DFT results

Fe3CoNi2P3 (iron cobalt nickel phosphide) (space group Amm2, orthorhombic); PET-OMat-S (machine-learned potential); mean atomic volume: 11 Å^3/atom
cupric bromide (space group P-3m1, trigonal); rev-vdW-DF2; mean atomic volume: 23 Å^3/atom [observed: CuBr2 (C2/m): volume 25.58 Å³/atom (293 K, diffraction)]
HLaO2 (space group P2_1/m, monoclinic), -4.5% biaxial strain parallel to (001); PBEsol; mean atomic volume: 12 Å^3/atom
indium(II) selenide (space group I4/mcm, tetragonal); PBEsol; mean atomic volume: 26 Å^3/atom
4H-germanium carbide (space group P6_3mc, hexagonal), initial space group P63mc; PET-MAD-S 1.6 (machine-learned potential); mean atomic volume: 12 Å^3/atom
Re3B (rhenium boride) (space group Cmcm, orthorhombic), under 10 GPa pressure; r2SCAN; mean atomic volume: 12 Å^3/atom [observed: Re3B (Cmcm) at ambient pressure: volume 12.21 Å³/atom (diffraction)]
GeO4Ti (space group Cmmm, orthorhombic); rigid-ion Morse (force field); mean atomic volume: 10 Å^3/atom
Ni2Fe2N (space group P4/mmm); PBEsol; mean atomic volume: 10 Å^3/atom
MgZnO2 (magnesium zinc oxide) (space group P4/mmm, tetragonal), -1% strain applied along the [100] axis; LDA; mean atomic volume: 9 Å^3/atom
CdZnTe2 (space group P3m1); MACE-MPA-0+D3(BJ) (machine-learned potential); mean atomic volume: 32 Å^3/atom
CGe2HfSi2 (space group P3m1, trigonal); PBE; mean atomic volume: 17 Å^3/atom
KNaO (potassium sodium oxide) (space group F-43m, cubic); MACE-MPA-0 (machine-learned potential); mean atomic volume: 19 Å^3/atom
HfZrTi2O8 (hafnium zirconium titanium oxide) (space group C222, orthorhombic), -0.75% biaxial strain parallel to (001); PET-OMat-S (machine-learned potential); mean atomic volume: 13 Å^3/atom
CN2NbTaV (space group Amm2, orthorhombic), -1.5% biaxial strain parallel to (010); PBEsol; mean atomic volume: 10 Å^3/atom
CdZnSe2 (cadmium zinc selenide) (space group P3m1, trigonal); Stillinger-Weber (force field); mean atomic volume: 25 Å^3/atom
Br3Cl3Cs2Cu2 (space group Cm, monoclinic), +0.8% strain applied along the [010] axis; SevenNet-0+D3(BJ) (machine-learned potential); mean atomic volume: 28 Å^3/atom
S5SeSn3 (space group P3m1, trigonal), -3% strain applied along the [0001] axis; SevenNet-l3i5+D3(BJ) (machine-learned potential); mean atomic volume: 23 Å^3/atom
NiCO3 (space group R-3c), spins alternating (0001) planes; r2SCAN; mean atomic volume: 9 Å^3/atom [observed: NiCO3 (R-3c): volume 8.98 Å³/atom (diffraction)]
Pt-Pd compound Pt4Pd (space group C2/m, monoclinic), +0.5% biaxial strain parallel to (001); PBEsol; mean atomic volume: 15 Å^3/atom
ZrNb2N3 (zirconium niobium nitride) (space group I4/mmm, tetragonal); PBE; mean atomic volume: 11 Å^3/atom
PdSSe (space group P2_1/c, monoclinic); r2SCAN+rVV10; mean atomic volume: 21 Å^3/atom
CdHgCl4 (cadmium mercury chloride) (space group P-4m2, tetragonal); PBE+D3(BJ); mean atomic volume: 26 Å^3/atom
Hf-Zn compound HfZn3 (space group Pm-3m, cubic); LDA; mean atomic volume: 15 Å^3/atom
YbMn2SbBi (space group P3m1), -0.8% uniaxial strain along [0001]; MACE-MPA-0 (machine-learned potential); mean atomic volume: 26 Å^3/atom